DFT results

r2SCAN+D3(BJ) gives ordered Na₀.₅Cs₀.₅Cl₀.₅I₀.₅ (P4/mmm, No. 123) a calculated band gap of 4.03 eV.

r²SCAN gives Co1 Mn2 Ni1 (P4/mmm, No. 123) an E_f of -0.26 eV/atom.

PBE+D3(BJ) gives ordered MoVS₃.₅Te₀.₅ (P3m1, No. 156) (-2% equibiaxial strain in (0001)) a unit-cell edge length a of 3.125 Å, a length of lattice vector c of 24.15 Å, a D_calc of 5.249 g/cm^3, an average nearest-neighbour interatomic distance of 2.387 Å, a min. Mo–1NN distance of 2.370 Å and a distance from molybdenum to the furthest atom in its first coordination sphere of 2.394 Å.

r²SCAN predicts that a two-dimensional structure of Ta1 Te4 W1 has a density of states within about 0.2 eV of the Fermi energy of 0.586 states/eV per atom.

PBE gives nickel (Fm-3m, No. 225) a second-order elastic constant C12 of 158.4 GPa, a second-order elastic constant C44 of 131.3 GPa, a largest atomic spin magnetic moment of 0.662 μ_B, a ν_VRH of 0.293, a polycrystalline longitudinal sound velocity of 6.015 km/s and a polycrystalline transverse sound velocity of 3.257 km/s. Experimentally, it has a C12 of 153 GPa (fcc, 300 K), a C44 of 125 GPa (fcc), an ordered moment of 0.62 μB (for Ni, neutron scattering), a Poisson's ratio of 0.31 (293 K), a longitudinal speed of sound of 5.63 km/s (293 K, isotropic solid) and a transverse speed of sound of 3078 m/s, or 3.078 km/s (polycrystal, hard).

r²SCAN predicts that Ca1 Co2 F8 K2 (R-3m, No. 166) has a total magnetic moment per atom of 0.46 Bohr magnetons per atom.

SevenNet-l3i5 (machine-learned potential) predicts that Sr3Ga (Fm-3m) has a lowest zone-center optical phonon frequency (negative if imaginary) of 39.77 cm⁻¹.

PBE predicts that Al1 N4 Y3 (R-3m, No. 166) has an E_f of -1.44 eV/atom.

PBE gives SiMoN2 (P3m1) a D_calc of 5.980 g/cm^3, an average nearest-neighbour interatomic distance of 1.825 Å, a unit-cell edge length a of 2.894 Å, a length of lattice vector c of 5.820 Å and an average Si-site bond length (4 nearest neighbors) of 1.757 Å.

MACE-MPA-0 (machine-learned potential) gives Mg3 Pb1 S4 (R3m, No. 160) a lowest zone-center optical phonon frequency (negative if imaginary) of 17.10 cm⁻¹.

PBE gives Cd1 Mg1 O3 Zn1 (Cm, No. 8) an electron effective mass m* of 0.18 m₀.

PBE predicts that ordered Sc₀.₅In₀.₂₅Al₀.₂₅N (Cmmm, No. 65) (uniaxial strain ε = -2% along [100]) (remark: doubtful) has an electron effective mass m* of 0.29 m₀.

PBE predicts that As1 Nb1 O8 Sr4 (C2/m, No. 12) (remark: doubtful: the gap is so narrow that the bands may be crossed or inverted) has a calculated E_g^dir of 0.983 eV.

PBEsol+D3(BJ) gives 2H-lead iodide (P-3m1, No. 164) (-3.6% equibiaxial strain in (0001)) a V/N of 36.9 Å3/atom. As measured, unstrained PbI2 (P-3m1) has a volume of 41.79 Å³/atom (diffraction).

HSE06 gives diamond cubic silicon (Fd-3m, No. 227) a calculated band gap of 1.17 eV. Measurements on it find a band gap of 1.1 eV (diamond cubic).

PBE gives TaSiC2 (P3m1) a lowest zone-center optical phonon frequency (negative if imaginary) of 64.08 cm⁻¹.

PET-OMat-S (machine-learned potential) gives Ba1 Mg1 O7 Te2 (Ama2, No. 40) a V/N of 14.8 Å3/atom. As measured, it has a volume of 14.04 Å³/atom (296 K, diffraction).

r²SCAN gives Nb1 O4 V1 (Cmmm, No. 65) a density of states within about 0.2 eV of the Fermi energy of 0.406 states/eV per atom, a near-E_F spin polarization of 82.56 % and a largest atomic spin magnetic moment of 1.628 μ_B.

MS2 gives CaNi2Si2 (I4/mmm) a calculated band gap of 0.00 eV.

MACE-MPA-0 (machine-learned potential) gives Ge1 Ni1 Ru1 Si1 (Pm, No. 6) a V/N of 13.7 Å3/atom.

PBE predicts that diniobium carbide (P-3m1, No. 164) has a calculated band gap of 0.00 eV. Experiment gives NbC0.5 (alloy, orthorhombic) a band gap of 0 eV (a metal, no gap).

LDA gives S8 V1 W3 (Pmm2, No. 25) (remark: doubtful: it includes the strain energy of another functional's geometry) an E_f of -1.13 eV/atom.

PBE+D3(BJ) predicts that β-lead(II) oxide (Pbcm, No. 57) (+4.5% [001]/[100] shear strain) has a calculated E_g^dir of 2.122 eV. In the lab, unstrained PbO (P4/nmm) shows a smallest direct gap of 2.84 eV (300 K, optical absorption).

PBE+D3(BJ) predicts that ordered TaS₀.₇₅Se₁.₂₅ (Pm, No. 6) (+1% equibiaxial strain in (001), other strain components zero) (remark: doubtful) has a density of states within about 0.4 eV of the Fermi energy of 0.621 states/eV per atom.

PBE gives Ge2 O6 Sn1 Zr1 (Amm2, No. 38) a calculated E_g^dir of 1.614 eV.

PBE gives Mn3 Sb2 Ta3 (Pmm2, No. 25) (-1.2% equibiaxial strain in (010)) a density of states within about 0.2 eV of the Fermi energy of 0.636 states/eV per atom, a near-E_F spin polarization of 29.41 %, a largest atomic spin magnetic moment of 2.313 μ_B, an energy relative to the unstrained structure of 5.064 meV atom⁻¹ and an average in-plane normal stress (+ tensile, − compressive) of -4.162 GPa.

PBE+U predicts that Tm₂V₂O₇ pyrochlore has a unit-cell edge length a of 10.03 Å. Measurements on Tm2V2O7 (Fd-3m) find a = 9.957 Å (cubic).

rVV10 predicts that boron nitride (P6₃/mmc, No. 194) (+1% equibiaxial strain in (0001)) has an energy relative to the unstrained structure of 5.840 meV atom⁻¹ and an average in-plane normal stress (+ tensile, − compressive) of 9.966 GPa.

r²SCAN predicts that C2 Ta1 Ti1 V1 W1 (Pm, No. 6) (uniaxial strain ∥ [100]: +2.25%, transverse dimensions constant) has a density of states within about 0.4 eV of the Fermi energy of 0.416 states/eV per atom, an energy relative to the unstrained structure of 8.871 meV atom⁻¹ and a uniaxial stress (tension positive) of 10.08 GPa.

PBEsol predicts that K1 Li1 Te1 (P4/nmm, No. 129) (-1.5% equibiaxial strain in (001)) has a lattice strain Δd/d_0 of the (001) planes of 1.403 %.

LDA gives ordered Al₀.₇₅Ga₀.₂₅P₀.₂₅As₀.₇₅ (Pmm2, No. 25) a V/N of 21.7 Å3/atom.

MS2 gives C2 Mn1 O6 Zn1 (R-3, No. 148) a largest atomic spin magnetic moment of 4.453 μ_B.